AlB₅P₆ [Amm2, no. 38] / LDA / hole mass (harmonic mean over directions) 0.517 m_e
SrPbHf₂O₆ [Pmm2, no. 25] / GGA-PBE (remark: doubtful) / hole mass (harmonic mean over directions) 1.701 m_e
Ruddlesden-Popper strontium orthotitanate [I4/mmm, no. 139] / r²SCAN / hole mass (harmonic mean over directions) 1.500 m_e
scandium tantalate [P2₁, no. 4] / GGA-PBE (remark: doubtful) / hole mass (harmonic mean over directions) 3.106 m_e
Ta₃VO₁₀ [Pm, no. 6], biaxial ε∥ = -1%, (001) plane / GGA-PBE / hole mass (harmonic mean over directions) 2.517 m_e / energy relative to the unstrained cell 2.457 meV/atom / mean in-plane stress, positive in tension -2.680 GPa
silica [Ima2, no. 46], under biaxial strain of +1.6% in the (001) plane, other dimensions fixed / WC (remark: doubtful) / hole mass (harmonic mean over directions) 5.183 m_e
W₄Se₅Te₃ [P3m1, no. 156], uniaxial strain ε = -1% along [1-100] / r2SCAN+rVV10 / hole mass (harmonic mean over directions) 0.997 m_e
Zr₂HfSiO₈ [Cmmm, no. 65] / GGA-PBE / hole mass (harmonic mean over directions) 2.309 m_e
PbCdSe₂ [Cm, no. 8], lattice parameters set to PbCdS₂ values / GGA-PBE / hole mass (harmonic mean over directions) 0.614 m_e
wurtzite CdSe [P63mc], -1.2% biaxial strain in the (0001) plane / GGA-PBE / hole mass (harmonic mean over directions) 0.174 m_e / energy relative to the unstrained cell 2.398 meV/atom / mean in-plane stress, positive in tension -0.943 GPa; vs lab value: unstrained CdSe (P63mc): hole mass 0.6 m_e
Al₃Se₂S, 2D form / GGA-PBE (remark: doubtful) / hole mass (harmonic mean over directions) 2.973 m_e
KLiBi₂O₆ [R32, no. 155] / AM05 (remark: doubtful: the gap is so narrow that the bands may be inverted) / hole mass (harmonic mean over directions) 3.048 m_e
carbon dioxide [P6₂22, no. 180], at 3 GPa / AM05 (remark: doubtful) / hole mass (harmonic mean over directions) 1.724 m_e
CuH₂AsO₄ [Pna2₁, no. 33] / GGA-PBE (remark: doubtful: the gap is so narrow that the bands may be inverted) / hole mass (harmonic mean over directions) 4.050 m_e
Pb2HfZrO6 [P4/mmm], on the lattice of Pb2HfTiO6 / r2SCAN+rVV10 / hole mass (harmonic mean over directions) 0.437 m_e
MgGeO3 [Cm] / r²SCAN (remark: doubtful) / hole mass (harmonic mean over directions) 4.136 m_e
W₂Mo₂SSe₇ [Cm, no. 8] / PBE+D3(BJ) / hole mass (harmonic mean over directions) 0.875 m_e
Hf3SnO8 [C222], on the lattice of Hf3TiO8 / r²SCAN (remark: doubtful) / hole mass (harmonic mean over directions) 2.393 m_e
Sc₂CS [R3m, no. 160] / GGA-PBEsol / hole mass (harmonic mean over directions) 1.056 m_e
Al₄Te₂SeS [P31m, no. 157] / r2SCAN+D3(BJ) / hole mass (harmonic mean over directions) 0.350 m_e
LiBaGaP₂ [I-4m2, no. 119], uniaxial strain ε = +1% along [001] / GGA-PBEsol / hole mass (harmonic mean over directions) 0.275 m_e / energy relative to the unstrained cell 0.504 meV/atom / uniaxial stress, positive in tension 0.835 GPa
CaMg₂Bi₂ [P-3m1, no. 164] / GGA-PBEsol / hole mass (harmonic mean over directions) 0.092 m_e / shear modulus (Hill average) 24.00 GPa / Young's modulus (Hill average) 59.56 GPa / elastic constant C11 72.73 GPa / elastic constant C12 26.34 GPa; vs lab value: hole mass 0.46 m_e (single crystal, density-of-states mass from room-temperature Seebeck and Hall data)
cesium bromide [Fm-3m, no. 225], lattice parameters set to CsCl values / GGA-PBEsol (remark: doubtful) / hole mass (harmonic mean over directions) 1.291 m_e
PbCdBr₄, 2D form / GGA-PBEsol / hole mass (harmonic mean over directions) 1.104 m_e
Ga₃P₂As [Cc, no. 9], biaxial ε∥ = -1%, (001) plane / GGA-PBEsol / hole mass (harmonic mean over directions) 0.178 m_e / energy relative to the unstrained cell 2.654 meV/atom / mean in-plane stress, positive in tension -1.917 GPa
Ca2Mg4SbBi3 [P3m1], on the lattice of Ca2Mg4AsBi3 / GGA-PBEsol / hole mass (harmonic mean over directions) 0.159 m_e
Ga₃AlN₄ [P3m1, no. 156], [0001] axis strained by +1.6%, remaining dimensions unchanged / GGA-PBEsol / hole mass (harmonic mean over directions) 0.504 m_e / energy relative to the unstrained cell 3.254 meV/atom / uniaxial stress, positive in tension 6.000 GPa
KLaHf₂O₆ [I-42m, no. 121] / GGA-PBEsol / hole mass (harmonic mean over directions) 1.224 m_e
boron nitride, 2D form / GGA-PBE / hole mass (harmonic mean over directions) 0.646 m_e
GeSiC2 [P-4m2], -2.25% biaxial strain in the (001) plane, other dimensions held / LDA / hole mass (harmonic mean over directions) 0.434 m_e / energy relative to the unstrained cell 18.66 meV/atom / mean in-plane stress, positive in tension -12.45 GPa
CdZnSe₂ [P-3m1, no. 164] / LDA (VWN) / hole mass (harmonic mean over directions) 0.784 m_e
hafnium titanate [R-3m, no. 166], lattice parameters set to HfZrO₄ values / GGA-PBE / hole mass (harmonic mean over directions) 0.657 m_e